Calculated properties

Within DFT (PBE), Si5Ge3Sn2 (R3m) is found to have a C33 of 134.8 GPa, a C44 of 40.02 GPa, a Poisson's ratio from the Hill-averaged bulk and shear moduli of 0.236 and a Vickers hardness HV from an empirical formula of 5.945 GPa.
Al2Ga4PN5 (P1) was studied in HSE06@PBE, where its theoretical electronic band gap equals 2.47 eV.
La substituting for Sr in SrPd2As2 (I4/mmm) (1 in 5) was studied in r²SCAN+rVV10 (remark: doubtful: it includes the strain energy of another functional's geometry), where its substitution energy equals -0.76 eV.
In2Al2P3As (Cm) was studied in GFN1-xTB (tight binding), where its average volume per atom equals 23.7 Å3/atom.
a (010)-oriented ordered Hf0.5Zr0.5O2 surface (P2_1/c) (9.7-Å-thick slab) was studied in HSE06@PBE, where its theoretical electronic band gap equals 6.06 eV.
Fe2PtNi (Cmmm) was studied in DFT (PBE), where its a-axis length equals 5.202 Å, its b lattice parameter equals 7.417 Å and its unit cell dimension c equals 2.647 Å.
a (001)-oriented LaMnSi2 surface (Cmcm) (8.1-Å-thick slab) was studied in DFT (PBE), where its mean density of states in a window of roughly ±0.2 eV centred on EF equals 0.648 states/eV per atom, its spin polarization near the Fermi level equals -12.49 % and its largest local spin magnetic moment μ_spin equals 2.949 Bohr magnetons.
Within PBE+D3(BJ), MgCdGa4O8 (F-43m) is found to have a formation energy of -1.94 eV atom⁻¹.
Within PBEsol+SOC, a sheet of NbWS2Te2 is found to have a theoretical electronic band gap of 0.00 eV.
a (010)-oriented iron tetraboride surface (Pnnm) (10.5-Å-thick slab) was studied in DFT (PBEsol), where its E_surf equals 3.86 J/m2.
The point defect Sb_Se in a sheet of ordered AlTe0.5Se0.5 (substituted fraction x = 1/9) was studied in PBE0@PBE (remark: doubtful), where its electron affinity (EA) equals 4.42 eV.
The point defect As_S in Pb2MgS2Se (P-3m1) (25% As-doped, at a (0001) biaxial strain of +3% (ordered structure's axes)) was studied in DFT (PBEsol), where its a-axis length equals 4.154 Å, its unit cell dimension c equals 9.921 Å, its ⟨d⟩ from the doped site to its 6 NNs equals 2.866 Å and its ΔV_atom/V_atom equals 1.028 %.
a (100)-oriented lead bromide surface (P4_2/mnm) (7.0-Å-thick slab) was studied in DFT (PBEsol), where its theoretical smallest direct gap equals 3.125 eV. Experimentally, bulk PbBr2 (Pnma) has an optical gap of 3.93 eV (8 K, two-photon excitation spectroscopy).
Within PBE+D4, a (11-20)-oriented KO3Br surface (R3m) (8.9-Å-thick slab) is found to have an ionisation energy of 6.48 eV.
Within r²SCAN+rVV10, a two-dimensional structure of Sb2Se2Te (R3m) (N = 3 layers) (remark: doubtful) is found to have an electron affinity (EA) of 4.19 eV.
Within DFT (PBE), the (001) surface of orthorhombic Ag2SO4 (Fddd) (6.1 Å film) is found to have an electron affinity (EA) of 4.77 eV.
Within PET-OMat-S (machine-learned potential), Nb6PbSi (Pm-3) is found to have a Debye temperature derived from elastic moduli of 313.3 K.
a (11-20)-oriented rhombohedral cadmium metastannate surface (11.0-Å-thick slab) was studied in AM05, where its theoretical electronic band gap equals 1.11 eV. Experimentally, bulk CdSnO3 (ilmenite, R-3) has a band gap of 3.07 eV.
Within DFT (PBE), the point defect V_N^{0} (next to 3 Al and 3 Sc) in Sc2InAl2N5 (R-3m) (40-atom cell, chemical potentials of the pure elements) (remark: doubtful: it includes the strain energy of another functional's geometry) is found to have a formation energy E_f of 4.11 eV.
Within HSEsol, a sheet of InSbSe2Te (remark: doubtful) is found to have an ionisation energy of 5.60 eV.
Within r2SCAN meta-GGA, a (100)-oriented Fe4Co surface (C2/m) (3.5-Å-thick slab) (remark: doubtful: it includes the strain energy of another functional's geometry) is found to have an E_surf of 3.35 J/m2.
a (11-20)-oriented silicon carbide surface (R-3m) (7.7-Å-thick slab) was studied in DFT (PBEsol), where its E_vac − EF equals 4.90 eV. Measurements on SiC (phase not stated) find a work function of 3.5 eV (thermionic emission).
Within DFT (PBE), the (100) surface of GeSe2 (Fdd2) (9.8 Å film) is found to have a mean NN distance of 2.372 Å, a film thickness measured between the outermost atomic centers of 8.565 Å and a shortest interatomic distance of 2.290 Å.
Within HSE06 hybrid DFT, a (11-20)-oriented Li5NCl2 surface (R-3m) (9.0-Å-thick slab) is found to have an electron affinity (EA) of 1.61 eV.
The (101) surface of SrFe2As2 (I4/mmm) (7.5 Å film) was studied in DFT-LDA (remark: doubtful: it includes the strain energy of another functional's geometry), where its E_surf equals 1.35 J/m2.
The point defect Ag_Hg in Cu2HgBr4 (I-42m) (substituted fraction x = 1/5) was studied in r2SCAN meta-GGA, where its a-axis length equals 5.649 Å, its unit cell dimension c equals 12.00 Å, its ⟨d⟩ from the doped site to its 4 NNs equals 2.676 Å and its ΔV_atom/V_atom equals -0.761 %.
Within PET-OMat-S (machine-learned potential), rock-salt CdTe (Fm-3m) is found to have an average volume per atom of 28.9 Å3/atom. In the lab, CdTe (F-43m) shows a volume of 34.01 Å³/atom (diffraction).
Within r²SCAN+D3(BJ), a two-dimensional structure of ScInSe3 (P3m1) (N = 3 layers) is found to have a cleavage energy of 0.52 J/m2.
a (11-20)-oriented MgZn3S3Se surface (R3m) (9.9-Å-thick slab) was studied in PET-OMAD-S (machine-learned potential), where its E_surf equals 0.45 J/m2.
Within DFT (PBEsol), dicalcium nitride (R-3m) is found to have a formation energy of -0.86 eV atom⁻¹.
The point defect Te_i^{0} in altaite (lead telluride) (supercell of 32 atoms, under tellurium-rich conditions) was studied in DFT (PBEsol), where its formation energy E_f equals 2.52 eV.
Within GW (G₀W₀@PBE), Ge2N2O (Cmc21) is found to have a theoretical electronic band gap of 4.41 eV.